Computed values

Crystal; Space group; Case; Method; Result; observed
rock salt niobium carbide; #225; -1% biaxial strain in the (110) plane; LDA; calculated band gap 0.00 eV; unstrained NbC (Fm-3m): band gap 0 eV (a metal, no gap)
orthorhombic Al3BP3As; #25; -1% biaxial strain in the (001) plane; MS2; calculated smallest direct gap 1.211 eV; -
rhombohedral RbAuF6 (rubidium gold fluoride); #166; on the lattice of CsAuF6; HSE; calculated band gap 4.73 eV; -
monoclinic K2SCl6; #12; -; GGA-PBEsol; "lowest optical phonon at the zone centre (negative if imaginary) 12.61 cm⁻¹; mean electronic relative permittivity 3.877; long-wavelength refractive index (mean over directions) 1.969"; -